DFT results

With PET-OMat-S (machine-learned potential), we obtain for Ni3In in Pm-3m a formation energy of -0.05 eV per atom. Measurements on Ni3In (P63/mmc) find a formation enthalpy of -47.1 kJ/mol (at 298 K).
With MACE-MPA-0 (machine-learned potential), we obtain for KBi2 in Fd-3m a longitudinal speed of sound in a polycrystal of 2.315 km/s, a transverse speed of sound in a polycrystal of 1.097 km/s and an elastic Debye temperature of 110.5 K. Experimentally, KBi2 (Fd-3m) has a Debye temperature of 123.4 K (single crystal, calorimetric, low-temperature specific heat).
With PBEsol, we obtain for HgZnOS in P3m1 a density of states within about 0.2 eV of the Fermi level of 0.187 states/eV per atom and a mean Fermi velocity of 1.951 10⁵ m/s.
Calculations on In4TeSeS2 in P3m1 (biaxially strained by +1.5% in the (0001) plane) with revTPSS yield a calculated smallest direct gap of 0.249 eV.
Calculations on RuNiSnSi in Pmn21 with PBEsol yield a calculated band gap of 0.00 eV.
With PBEsol, we obtain for Li3Hg in Fm-3m a lowest optical phonon at the zone centre (negative if imaginary) of 171.6 cm⁻¹.
Calculations on Fe3Co4Ni2Si3 in P-3m1 with AM05 (remark: doubtful: it includes the strain energy of another functional's geometry) yield a formation energy of -0.39 eV per atom.
With PET-OMAD-S (machine-learned potential), we obtain for Sr2HfSnO6 in P4/mmm (P = 16 GPa) a volume of 12.5 Å³ per atom.